DFT results

With DFT (LDA), we obtain for In2AlP3 (Cc) a V/N of 23.1 Å3/atom.
Calculations on BaCr2As2 (I4/mmm) with DFT (PBEsol) (remark: not the ground state) yield a V/N of 20.9 Å3/atom.
With DFT (PBE), we obtain for FeCoPt2 (Pmmm) a V/N of 13.2 Å3/atom.
Calculations on Ge2Sc2Se2Te3 (Cm) with DFT (PBEsol) yield a V/N of 25.9 Å3/atom.
With DFT (r2SCAN), we obtain for Cd5ZnSe3Te3 (Cm) a V/N of 30.9 Å3/atom.
With DFT (PBEsol), we obtain for L10 NiCu a V/N of 10.8 Å3/atom.
Calculations on W3Re (R-3m) with DFT (PBEsol) yield a V/N of 15.4 Å3/atom.
Calculations on Mn3Fe3GaP (P-4m2) with SevenNet-l3i5 (machine-learned potential) yield a V/N of 11.7 Å3/atom.
With DFT (PBEsol), we obtain for Ga3Al2As2Sb3 (Cm) a V/N of 26.3 Å3/atom.
Calculations on CsICl2 (R-3m) with DFT (PBEsol) yield a V/N of 34.2 Å3/atom. In the lab, it shows a volume of 35.27 Å³/atom (diffraction).
With PET-OMAD-S (machine-learned potential), we obtain for Ga2AlAs3 (Imm2) a V/N of 22.8 Å3/atom.
With DFT (PBEsol), we obtain for ilmenite-type MgSiO3 a V/N of 8.8 Å3/atom. As measured, it has a volume of 8.75 Å³/atom (diffraction).
With AM05, we obtain for LiCa (P4/mmm) a V/N of 31.2 Å3/atom.
Calculations on BaPtSb (P-6m2) with DFT (PBEsol) yield a V/N of 28.8 Å3/atom.
With PET-MAD-S 1.6 (machine-learned potential), we obtain for NiSb2 (Pnnm) a V/N of 21.2 Å3/atom. In the lab, it shows a volume of 20.95 Å³/atom (diffraction).
Calculations on KNbO3 (Pm-3m) with DFT (r2SCAN) yield a V/N of 12.8 Å3/atom. In experiments on KNbO3 (P4mm), the volume is 12.98 Å³/atom (diffraction).
Calculations on GeSi3 (R-3) with GFN1-xTB (tight binding) yield a V/N of 20.8 Å3/atom.
Calculations on Ca4Te3Se (Pm-3m) with DFT (PBEsol) yield a V/N of 29.9 Å3/atom.
With DFT (LDA), we obtain for BN (P-6m2) a V/N of 8.4 Å3/atom. In the lab, BN (F-43m) shows a volume of 5.91 Å³/atom (diffraction).
With DFT (r2SCAN), we obtain for SnGeO4 (P2) a V/N of 14.6 Å3/atom.
Calculations on B2 CaCd (Pm-3m) with DFT (r2SCAN) yield a V/N of 27.9 Å3/atom.
Calculations on zinc-blende AlAs with GFN1-xTB (tight binding) yield a V/N of 21.7 Å3/atom. As measured, it has a volume of 22.67 Å³/atom (diffraction).
With DFT (r2SCAN), we obtain for trirutile MgBi2O6 a V/N of 12.7 Å3/atom.
With DFT (PBEsol), we obtain for SnSiO4 (P21/c) a V/N of 9.8 Å3/atom.